DFT results

Calculations on the reaction N-H* + N-HfCl3* → (N)2HfCl2* + HCl (later ligand exchange; following N-H* + HfCl4 → N-HfCl3* + HCl; the grafted Hf is bonded to one N and three NH2 of the surface) on β-Si3N4(0001) substrate with reactive-site densities of 6.0 NH2/nm² and 6.0 NH/nm² (A = 1.50 nm² per surface cell) with rev-vdW-DF2//r2SCAN+rVV10 (remark: r2SCAN+rVV10 missed its lab check on barriers) yield an E_a of 1.14 eV, a barrier for the back reaction of the adsorbed products of 0.11 eV and an overall activation energy, largest rise from any state to a later one, with desorption included of 1.42 eV.
Calculations on a gain peak (mostly the P-H stretch of PH2 bonded to Si) in the infrared difference spectrum (after less before, reacting groups only, field normal to the surface, 20 cm-1 line width) of the step PH3(g) → PH2* + H* (at the two atoms of one dimer (bare Si and bare Si)) on clean Si(001)-2×1 (2.4 nm² cell) with r2SCAN+rVV10 (remark: not checked against measurements; this method's intensities are noisy on Si and Ge, and weak ones by twofold or more; the product may have lower forms) yield an IR intensity gain per cell, expressed as a single line of equal peak height of 2.9 km/mol.
With RPBE, we obtain for Au_6 cluster on the clean distorted cubic TaN(100) surface (lowest-energy geometry found, no chemical reaction with the support) (remark: the same calculation in r2SCAN+rVV10 missed its lab check; the thin slab's layers came apart, and that gain counts as binding; a larger cell may hold a lower, longer shape; a cluster reacted with the surface in this method; a soft, vacancy-free slab, unlike the real crystal) a dissociation energy for loss of one atom as an isolated adatom of 0.10 eV and an energy to split into supported clusters of 4 and 2 atoms of 0.73 eV.
Calculations on the gas-phase formation of Ta(SiCl3)Br4 and HBr from TaBr5 and SiHCl3 by silylation with r2SCAN-D4//ωB97X-D3(BJ) (remark: not checked against measurements) yield a Δ‡H at 298 K (singlet PES, referenced to separated reactants) of 133.6 kJ mol⁻¹.
Calculations on a Sn atom (in C6H17N3Sn; bonded to 3 N, and to O of the surface) of the adsorbed product of the step O-Sn(NMe2)3* + H → O-Sn(NMe2)2(NMeCH2)* + H2 (earlier: Sn(NMe2)4 binds at O-H and loses NMe2 as HNMe2) on OH-terminated α-cristobalite SiO2(101) bearing 4.9 single Si–OH groups per square nanometer (coverage 0.61 × 10¹⁴ cm⁻²) with r2SCAN+rVV10 (remark: the product may have lower forms) yield a distance from Sn to its nearest bonded N neighbour of 2.03 Å, a Sn-N bond length (max) of 2.06 Å, a Sn–O bond length to the surface of 1.95 Å and a height h above the top non-H atom of the adsorbate-free slab of 1.5 Å.
Calculations on B31 NiSi with RPA@PBEsol//rev-vdW-DF2 (remark: not checked against measurements; counts from a ferromagnet, for which the RPA is doubtful) yield a ΔE_f of -0.40 eV per atom. Measurements on it find a formation enthalpy of -86.3 kJ/mol.
Calculations on a C atom (bonded to H, O and 2 C) of intact adsorbed iPrOH on clean Cu(111) surface (coverage 1.14 × 10¹⁴ cm⁻²) with r2SCAN on r2SCAN+rVV10 geometries yield a net Bader charge of the carbon atom in the ground state of 0.46 e, a Bader charge on C in the core-hole state, including the charge of the hole of -0.61 e and an adsorbate Bader electron gain in the core-hole state (overstates charge transfer) of 0.36.
With r2SCAN+rVV10, we obtain for the reaction HCl(g) → HCl(surface, split or whole) on HCl-covered InP(110) (0.7 HCl/nm², initially bare) (surface area of 1.47 nm² per cell) (remark: this method missed its lab check on metals) a mean energy of reaction for building up this coverage from zero of -1.53 eV.
With PBE0-D3(BJ)//ωB97X-D3(BJ), we obtain for the reaction ZnClI(g) + e⁻ → ZnI⁺(g) + Cl⁻(g) + e⁻ (remark: not checked against measurements) a 0 K thermochemical limit for the reaction of 9.07 eV.
Calculations on the gas-phase reaction MoO2Br2 + Si(NH2)(OSiH3)3 → MoO2(NH2)Br + SiBr(OSiH3)3 (second reactant: a molecular model of an amino group on oxide; surface modeled: silicon oxynitride) with ωB97M-V//ωB97X-D3(BJ) (remark: not checked against measurements) yield a H(products) − H(reactants) at 298 K of 16.1 kJ mol⁻¹, a ΔG_rxn (100 °C, 1 bar) of 16.0 kJ mol⁻¹, a ΔG_rxn (200 °C, 1 bar) of 16.1 kJ mol⁻¹, a ΔG_rxn (300 °C, 1 bar) of 16.2 kJ mol⁻¹ and a ΔG_rxn (400 °C, 1 bar) of 16.2 kJ mol⁻¹.
Calculations on the intermediate in the aqueous oxidation of the Si-Ge bond of Si(OH)3-GeH3 (a cluster model of SiGe) by H2O2 (3 further explicit waters, etchant at 1 mol/L, multistep oxidation; at this point: adduct) with ωB97M-V/SMD//B3LYP-D4 yield a Wiberg index of the scissile Si–Ge bond to the leaving group of 0.81, a q_IAO(central Si) of 1.56 e and a q_IAO(leaving Ge) of 0.10 e.
Calculations on interstitial H (H_{i}) in MgO (space group Fm-3m) (charge -1, Td symmetry, local vibrational mode: the only one, 3-fold degenerate) with HSE06 at r2SCAN's lattice yield a harmonic frequency of 1717 cm⁻¹.